Formula; Space group; System; Functional; Result; measured
Fe6PtCo; P4/mmm; under biaxial strain of -3% in the (110) plane; EAM (force field); cell volume per atom 11.3 Å³/atom; -
BaAg2ZrTe4; Cmm2; uniaxially strained by +3% along [100]; r²SCAN; lowest ω_opt(Γ) (< 0 if imaginary) 30.81 cm-1; -
Mg2GeO4; Fd-3m; -; PET-MAD-S 1.6+D3(BJ) (machine-learned potential); cell volume per atom 9.9 Å³/atom; volume = 10.01 Å³/atom (diffraction)
ordered AlSe0.5S0.5; P3m1; -; r2SCAN+D3(BJ); electron effective mass 0.53 m_e; -
A15 V3Sn; -; under biaxial strain of +0.5% in the (001) plane; GGA-PBE; cell volume per atom 15.3 Å³/atom; unstrained V3Sn (Pm-3n): volume = 15.39 Å³/atom (diffraction)
KAgVO3; Cmcm; -; PBE+U; E_f -1.82 eV/atom; -
zinc-blende GaP; F-43m; -; SCAN; E_f -0.46 eV/atom; formation enthalpy = -24.4 kcal/mol (sphalerite, 298 K, dissociation pressure)
As3Sb; Pm; at 1 gigapascals; PET-OMAD-S+D3(BJ) (machine-learned potential); cell volume per atom 21.6 Å³/atom; -